First-principles data

HfSi₂C₃ (P3m1, no. 156) was studied in SevenNet-0 (machine-learned potential), where its lowest optical phonon at the zone centre (negative if imaginary) equals 31.38 cm⁻¹.
Within PET-MAD-S 1.6 (machine-learned potential), ordered W₀.₅Mo₀.₅N (P3m1, no. 156) is found to have an elastic constant C44 of 168.2 GPa.
Within DFT-PBE, In₂Sc₃YN₆ (Cm, no. 8) (uniaxial strain ∥ [100]: -1.5%) is found to have a longest distance from In to its first shell of neighbours of 2.406 Å and a mean transverse strain of 0.436 %.
Within PET-MAD-S 1.6 (machine-learned potential), ZrP₂S₆ (Fdd2, no. 43) (under biaxial strain of +2.4% in the (100) plane) is found to have an energy relative to the unstrained cell of 3.726 meV/atom and a mean in-plane stress, positive in tension of 0.904 GPa.
bismuth selenoiodide (BiSeI) (Pnma, no. 62) was studied in r2SCAN+D3(BJ), where its density equals 6.920 g/cm³, its mean distance to the nearest neighbour equals 2.891 Å, its lattice constant a equals 8.805 Å, its lattice constant b equals 4.230 Å, its lattice constant c equals 10.69 Å and its mean distance from the Se site to its 3 nearest neighbours equals 2.816 Å. When it is measured, the density is 7.16 g/cm³ (298 K, X-ray) and a = 8.697, b = 4.221, c = 10.574 Å (293 K, diffraction, on the paper's own axes).
cuprite copper(I) oxide (under biaxial strain of -0.75% in the (001) plane) was studied in DFT-PBEsol, where its energy relative to the unstrained cell equals 0.229 meV/atom and its mean in-plane stress, positive in tension equals -0.309 GPa.
palladium bromide (PdBr₂) (C2/c, no. 15) (strained +3.6% in shear between [001] and [010]) was studied in DFT (LDA), where its hole mass (harmonic mean over directions) equals 1.355 m_e, its energy relative to the unstrained cell equals 0.496 meV/atom and its shear stress equals 0.176 GPa.
Within DFT-PBEsol, HgK₂O₂ (I4/mmm, no. 139) (under biaxial strain of -2% in the (110) plane) is found to have a lattice constant a of 3.863 Å, a lattice constant c of 13.59 Å, a density of 5.093 g/cm³, a mean distance to the nearest neighbour of 2.191 Å, a shortest distance from K to its first shell of neighbours of 2.546 Å and a longest distance from K to its first shell of neighbours of 2.796 Å. In the lab, unstrained HgK2O2 (I4/mmm) shows a = 3.92, c = 13.974 Å (diffraction).
SnZnO₂ (Pmm2, no. 25) was studied in PBE0@PBE, where its calculated band gap equals 2.70 eV.
Within DFT (LDA), La2LuAlO6 (C2/m) (+1.6% uniaxial strain along [001], other dimensions held) is found to have a hole mass (harmonic mean over directions) of 1.310 m_e, an energy relative to the unstrained cell of 3.205 meV/atom and a uniaxial stress, positive in tension of 5.585 GPa.
alpha-sodium aluminate (under biaxial strain of +1.2% in the (0001) plane) was studied in DFT-PBE, where its strain normal to the (0001) plane equals -0.364 %.
AlCo₂Mo (Fm-3m, no. 225) (uniaxial strain ∥ [001]: +1.5%) was studied in SevenNet-l3i5 (machine-learned potential), where its volume equals 12.7 Å³ per atom.
Hf₂MgO₅ (Cmcm, no. 63) (in the MgTi₂O₅ lattice) was studied in LAK (remark: doubtful), where its hole mass (harmonic mean over directions) equals 1.375 m_e.
Within PBE+D3(BJ), ZrHfBr₄Cl₄ (P2, no. 3) is found to have a calculated band gap of 2.90 eV.
Within PBE+D3(BJ), CdI2-type hafnium diselenide (under biaxial strain of -1% in the (0001) plane) is found to have a strain normal to the (0001) plane of 0.376 %.
Within DFT (LDA), Ta₂Hf₃ (P3m1, no. 156) (remark: doubtful: it includes the strain energy of another functional's geometry) is found to have a formation energy of 0.21 eV per atom.
Cu₂MgO₄ (I4₁/amd, no. 141) was studied in DFT-PBE, where its calculated smallest direct gap equals 0.719 eV.
MoRe₂O₉ (P-3m1, no. 164) was studied in SCAN (remark: doubtful: it includes the strain energy of another functional's geometry), where its formation energy equals -1.79 eV per atom.
Within DFT (LDA), GeInGa₃Te₇ (P3m1, no. 156) (remark: doubtful: it includes the strain energy of another functional's geometry) is found to have a formation energy of -0.18 eV per atom.
ordered Al₀.₈In₀.₂N (R-3m, no. 166) was studied in PBEsol0, where its calculated smallest direct gap equals 5.311 eV. Experimentally, Al0.8In0.2N (alloy, P63mc) has a band gap of 4.44 eV (film, in the basal plane, 300 K, spectroscopic ellipsometry).
Within DFT (LDA), Ga₂Tl₂SeTe₃ (Fmm2, no. 42) (biaxially strained by +2% in the (100) plane, cell otherwise fixed) is found to have an energy relative to the unstrained cell of 4.702 meV/atom and a mean in-plane stress, positive in tension of 1.272 GPa.
Within SevenNet-0 (machine-learned potential), ordered RuGe₀.₂₅Si₀.₇₅ (R3, no. 146) is found to have a bulk modulus of 51 GPa.
Within PET-MAD-S 1.6 (machine-learned potential), VTiSi₂ (Pmmm, no. 47) is found to have a bulk modulus of 148 GPa.
Within DFT-PBE, zinc-blende aluminum phosphide (uniaxial strain ∥ [001]: +3%) is found to have a lowest optical phonon at the zone centre (negative if imaginary) of 418.6 cm⁻¹, a mean electronic relative permittivity of 8.190, a long-wavelength refractive index (mean over directions) of 2.862 and a birefringence (extraordinary less ordinary index) of 0.038. Measurements on unstrained AlP (F-43m) find an electronic permittivity of 7.56. Measurements on unstrained AlP (zincblende, F-43m) find a refractive index of 3 (at 500 nm).